Computed values

compound, space group, case, functional, remark, result, experimental value
SnW3Se5Te3, P3m1, on the lattice of VW3Se5Te3, HSE06 hybrid DFT, -, density of states within about 0.4 eV of the Fermi energy 0.379 states/eV per atom, -
wurtzite LiBr, P6_3mc, P = 1.5 GPa, HSE06@PBE, -, theoretical minimum direct band gap 6.227 eV, LiBr (Fm-3m) at ambient pressure: band gap 7.9 eV
Ga4CdSe7, C2/c, -, HSE06 hybrid DFT, -, theoretical band gap 1.01 eV, -
LiSrSb, P6_3/mmc, -, optPBE-vdW, -, CBM effective mass 0.37 m_0, -
ZrPt8, I4/mmm, -, GFN1-xTB (tight binding), -, volume 18.0 A^3/atom, -
BiLiOSe, P4/nmm, -, HSE12, -, theoretical minimum direct band gap 2.434 eV, -
Co3Pt, Pm-3m, -2.4% equibiaxial strain in (110), TM, -, density of states within about 0.2 eV of the Fermi energy 1.059 states/eV per atom; ⟨v_F⟩ 3.201 10⁵ m/s; spin polarization around the Fermi energy -66.11 %; largest local magnetic moment (spin contribution) 1.783 μ_B, -
LuKTe4, P4/nbm, -, DFT (PBEsol), -, volume 32.3 A^3/atom, -
NiTiSi4, F222, -, MACE-MPA-0 (machine-learned potential), without LO-TO splitting, highest optical phonon frequency at Γ 344 cm-1, -
NbLiO2, P6_3/mmc, -1.2% [11-20] uniaxial strain, DFT (PBEsol), -, harmonic mean of the directional hole effective masses 0.653 m_0; total energy per atom referenced to zero strain 1.904 meV atom⁻¹; applied uniaxial stress (σ > 0 for tension) -5.075 GPa, -
AgSrAs, P-6m2, -, MGGAC, -, density of states within about 0.2 eV of the Fermi energy 0.114 states/eV per atom, -
Re2WNbTe8, Pmm2, -, rev-vdW-DF2, -, density of states within about 0.4 eV of the Fermi energy 0.527 states/eV per atom, -
NbCrSr2O6, C2/m, ferromagnetic configuration, HSE06 hybrid DFT, -, theoretical band gap 3.12 eV, NbCrSr2O6 (Fm-3m): band gap 2.36 eV (diffuse reflectance)
Rh5Ag, Cmmm, -, HSEsol, -, density of states within about 0.2 eV of the Fermi energy 1.031 states/eV per atom, -
ScAgCd2, Fm-3m, -, MS0, -, formation energy per atom -0.28 eV per atom, -
Ti4Sn3SrO12, Amm2, P = 16 GPa, HSE06 hybrid DFT, -, theoretical band gap 1.78 eV, -
Co4IrZr, F-43m, -, HSE06 hybrid DFT, -, theoretical band gap 0.00 eV, -
CrBaO4, I4_1/a, "-1.5% strain along [100], no Poisson relaxation", TM, doubtful, harmonic mean of the directional hole effective masses 2.331 m_0, -
Mo4TiGe3, I4/mmm, same cell size and shape as TiRu4Ge3, HSE06 hybrid DFT, -, density of states within about 0.2 eV of the Fermi energy 0.604 states/eV per atom; Voigt–Reuss–Hill shear modulus 86.81 GPa; Hill-averaged Young's modulus 238.7 GPa; second-order elastic constant C11 513.0 GPa; second-order elastic constant C12 136.3 GPa; second-order elastic constant C13 297.0 GPa, -
AlCuAu2Te4, Aem2, -, MS-B86bl, doubtful: it includes the strain energy of another functional's geometry, formation energy per atom -0.18 eV per atom, -
CoCuC4N4Se4, I-4, -, DFT (PBEsol), -, density 3.045 g cm⁻³; avg. NN distance r_NN 1.489 Å; lattice parameter a 11.02 Å; unit-cell edge length c 4.870 Å; Cu-site bond length averaged over the 4 nearest neighbours 2.408 Å, -
Sc5Sb4S, I4/mmm, -, DFT (PBEsol), -, theoretical band gap 0.00 eV, -
SnCuPd2, Fm-3m, -, AM05, -, density of states within about 0.2 eV of the Fermi energy 0.398 states/eV per atom; ⟨v_F⟩ 8.864 10⁵ m/s, -
RbDySe2, R-3m, -, MACE-MPA-0 (machine-learned potential), -, bulk modulus B_0 35 GPa, -
AgCuSbO3, Pc, P = 2.5 GPa, r²SCAN+D3(BJ), -, theoretical band gap 1.39 eV, -
Sc2FeSi2, Immm, -, SevenNet-0 (machine-learned potential), -, volume 16.3 A^3/atom, -
Ni2In-type SrF2, P6_3/mmc, P = 3 GPa, B3LYP, -, theoretical minimum direct band gap 8.710 eV; median ħω of optical transitions 16.33 eV, -
NiAs-type CrTe, -, -, r2SCAN meta-GGA, -, magnetic moment 2.00 Bohr magnetons per atom, saturation moment per atom 1.15 μB (NiAs type)
Co3Ir3Mo2, P-6m2, -, PET-OMat-S (machine-learned potential), -, second-order elastic constant C44 126.0 GPa; isotropic Poisson ratio (VRH) 0.274; isotropic aggregate V_P 5.615 km s⁻¹; transverse acoustic velocity v_T in polycrystalline form 3.135 km s⁻¹; elastic Debye temperature θ_D 438.5 K, -
Al4Ga2N5As, Cm, -, r2SCAN meta-GGA, -, formation energy per atom -1.01 eV per atom, -
Ni4Co3, I4/mmm, +2.4% [001] uniaxial strain, MEAM (force field), -, total energy per atom referenced to zero strain 3.295 meV atom⁻¹; applied uniaxial stress (σ > 0 for tension) 4.029 GPa, -
WMo3Zr2O16, P1, +1% equibiaxial strain in (001), r2SCAN meta-GGA, -, CBM effective mass 1.85 m_0, -